Calculated properties

Li2Sr2MnN4 (C2/c) was studied in DFT (r2SCAN), where its V/N equals 13.0 Å^3/atom.

cubic gadolinium lead nitride Gd3PbN (Pm-3m) was studied in DFT (r2SCAN), where its V/N equals 23.2 Å^3/atom.

Within hybrid DFT (HSE06), filled skutterudite Ru4ThP12 is found to have a V/N of 15.2 Å^3/atom.

rhombohedral cesium thallium oxide CsTlO2 (R-3m) was studied in r2SCAN+rVV10, where its V/N equals 18.0 Å^3/atom.

hexagonal cesium calcium yttrium iodide Cs2CaYI6 (P-6m2) was studied in DFT (r2SCAN), where its V/N equals 45.8 Å^3/atom.

Within r2SCANh, Li4GeO4 (P-43m) is found to have a V/N of 9.0 Å^3/atom. When Li4GeO4 (Cmcm) is measured, the volume is 9.60 Å³/atom (diffraction).

RbIrF7 (P312) was studied in DFT (r2SCAN), where its V/N equals 16.5 Å^3/atom.

Hf4CoP (Fdd2) was studied in DFT (r2SCAN), where its V/N equals 17.8 Å^3/atom.

Within DFT (r2SCAN), orthorhombic hafnium osmium silicide HfOsSi (Ama2) is found to have a V/N of 15.6 Å^3/atom.

Li2Hf3Os2In2 (I4/mmm) was studied in DFT (r2SCAN), where its V/N equals 18.5 Å^3/atom.

Cs2AgTaS4 (C2) was studied in HSEsol, where its V/N equals 31.7 Å^3/atom. In the lab, Cs2AgTaS4 (Fddd) shows a volume of 32.40 Å³/atom (diffraction).

B-type Nd2O3 was studied in DFT-PBEsol, where its V/N equals 15.4 Å^3/atom. Experiment gives Nd2O3 (P321) a volume of 15.35 Å³/atom (diffraction).

Within DFT (r2SCAN), trigonal TiEuSbO6 (P312) is found to have a V/N of 12.9 Å^3/atom.

monoclinic chromium vanadium oxide CrVO5 (Cc) was studied in r2SCAN+U, where its V/N equals 13.6 Å^3/atom.

LaMg2PtIn2 (Cmcm) was studied in DFT (r2SCAN), where its V/N equals 24.1 Å^3/atom.

Within r2SCAN+rVV10, monoclinic BiBa2O3I (P2_1/m) is found to have a V/N of 25.9 Å^3/atom.

Within r2SCAN+rVV10, hexagonal rubidium sodium chromium oxide RbNaCrO4 (P6_3) is found to have a V/N of 17.9 Å^3/atom.

Within r2SCAN+rVV10, Co2SiO4 (Fd-3m) is found to have a V/N of 9.4 Å^3/atom. In the lab, Co2SiO4 (Pnma) shows a volume of 10.56 Å³/atom (diffraction).

tetragonal lithium silver tantalum telluride LiAg2TaTe4 (P-42m) was studied in r2SCAN+rVV10, where its V/N equals 29.8 Å^3/atom.

trigonal magnesium zinc arsenide MgZn2As2 (P-3m1) was studied in DFT (r2SCAN), where its V/N equals 19.0 Å^3/atom.

tetragonal Y-Cu-Bi compound YCuBi2 (P4/nmm) was studied in DFT (r2SCAN), where its V/N equals 24.7 Å^3/atom.

tetragonal LuBiGeWO8 (I-4) was studied in hybrid DFT (HSE06), where its V/N equals 12.2 Å^3/atom.

Within DFT (r2SCAN), tetragonal thallium magnesium fluoride Tl3Mg2F7 (I4/mmm) is found to have a V/N of 15.2 Å^3/atom.

cubic gadolinium nickel antimonide GdNiSb (F-43m) was studied in DFT (r2SCAN), where its V/N equals 21.6 Å^3/atom.